DFT results

## Cd3Se2Te in No. 156
bond-order (force field) results
remark: without LO-TO splitting
highest Γ-point phonon frequency: 219 cm^-1

## ZrVCN in P4/mmm
hybrid DFT (HSE06) results
remark: doubtful
calculated band gap E_g: 0.00 eV

## In2AlGaMg2O8 in Pm, +2% uniaxial strain along [001]
DFT (LDA) results
m_e*: 0.25 m_e

## RbNiMn3O8 in C2/m
PBE+U results
volume: 15.7 Å³ per atom

## Nb2WMoS8 in No. 187, +1% [11-20] uniaxial strain, lateral dimensions fixed
GFN1-xTB (tight binding) results
remark: doubtful: it relaxed to a cell whose proportions differ from the given one's by over 8%
mean density of states in a window of roughly ±0.4 eV centred on E_F: 0.485 states/eV per atom
strain energy per atom: 0.821 meV atom⁻¹
uniaxial stress (tension positive): 1.367 GPa

## MoCrC2S2 in No. 10
DFT (LDA) results
remark: doubtful: it includes the strain energy of another functional's geometry
enthalpy of formation: 0.41 eV per atom

## Na2MnF6 in Fm-3m
DFT (PBEsol) results
remark: doubtful
m_e*: 6.37 m_e

## BaAg2O2 in No. 164
DFT (PBEsol) results
volume: 16.9 Å³ per atom

## NaPSeTe in No. 156
HSE06@PBE results
calculated band gap E_g: 0.29 eV

## Zr3Si3N8 in No. 166, +0.5% uniaxial deformation along [11-20]
DFT (PBEsol) results
volume: 10.9 Å³ per atom

## Li6NBr3 in No. 87, starting from the monoclinic Cm structure
MS2 results
calculated band gap E_g: 2.70 eV

## M'-type yttrium orthotantalate, +1% [010] uniaxial strain, lateral dimensions fixed
DFT (PBE) results
strain energy per atom: 0.364 meV atom⁻¹
uniaxial stress (tension positive): 1.291 GPa

## CdPb5S6 in Cmm2
GLLB-SC results
harmonic mean of the directional hole effective masses: 0.316 m_e

## gallium(III) antimonide in No. 166
DFT (PBEsol) results
remark: doubtful: the k-mesh, or the interpolation on it, may be too coarse
volume: 22.9 Å³ per atom

## CsLuC2O6 in No. 15, +2% uniaxial deformation along [100]
DFT (r2SCAN) results
volume: 15.3 Å³ per atom

## WSe3 in Pm-3m
DFT (PBEsol) results
bulk modulus B_0: 83 GPa

## Si2CGe in P3m1
DFT (PBEsol) results
lattice parameter a: 3.435 Å
c lattice constant: 11.77 Å
volumetric mass density: 3.888 g/cc
nearest-neighbor distance averaged over all atoms: 2.055 Å
shortest Si–X distance (X in the first shell): 1.896 Å
longest Si bond length in the first coordination shell: 2.339 Å

## hafnium dioxide in No. 137
DFT (LDA) results
calculated band gap E_g: 4.46 eV
experimental value: HfO2 (monoclinic, P21/c): band gap 5.8 eV

## NbTaS4 in No. 160, pressure: 1.5 GPa
vdW-DF-C09 results
mean density of states in a window of roughly ±0.2 eV centred on E_F: 0.799 states/eV per atom

## Mn3Ni3Ge2 in R-3m
DFT (PBEsol) results
volume: 11.3 Å³ per atom

## low-temperature trilithium arsenate
DFT (PBEsol) results
harmonic mean of the directional hole effective masses: 2.836 m_e

## NaAgS in No. 62, pressure: 8 GPa
DFT (PBE) results
remark: doubtful: the gap is so narrow that the bands may be inverted
m_e*: 0.10 m_e

## BaSnS3 in No. 194
DFT (PBE) results
enthalpy of formation: -1.03 eV per atom

## MgTe3 in No. 113, biaxial ε_∥ = -3%, (001) plane
PET-MAD-S 1.6 (machine-learned potential) results
strain energy per atom: 17.60 meV atom⁻¹
average of the two in-plane principal stresses (tension taken as positive): -2.579 GPa

## PtGa4 in No. 69
DFT (LDA) results
remark: doubtful: it relaxed to a cell whose proportions differ from the given one's by over 8%
volume: 17.5 Å³ per atom

## 8H-carborundum in No. 186, biaxial ε_∥ = -0.75%, (0001) plane
Tersoff (force field) results
volume: 10.2 Å³ per atom
experimental value: unstrained SiC (8-layer polytype, P63mc): volume 10.34 Å³/atom (diffraction)

## Co2AgCu in No. 187
DFT (PBEsol) results
bulk modulus B_0: 171 GPa

## barium monoferrite in No. 182
DFT (PBE) results
maximum site-projected spin moment: 3.625 Bohr magnetons
experimental value: BaFe2O4 (Cmc21): ordered moment 4.58 μB (for Fe)

## TiNbCrN3 in No. 156, in the TiNbMoN3 lattice
DFT (PBEsol) results
nearest-neighbor distance averaged over all atoms: 2.115 Å
average of the 6 shortest interatomic distances from the Cr site: 2.092 Å

## SiO2 in P6222
PW91 results
calculated lowest direct bandgap: 5.971 eV
experimental value: SiO2 (P42/mnm): optical gap 8.75 eV (single crystal, 290 K, optical absorption threshold)

## SrAg2Si2 in I4/mmm
PET-OMAD-S (machine-learned potential) results
volume: 19.5 Å³ per atom
experimental value: volume 20.11 Å³/atom (diffraction)

## TaSiC2 in No. 160
vdW-DF-cx results
mean density of states in a window of roughly ±0.2 eV centred on E_F: 0.384 states/eV per atom
average band velocity magnitude at E_F: 3.731 10⁵ m/s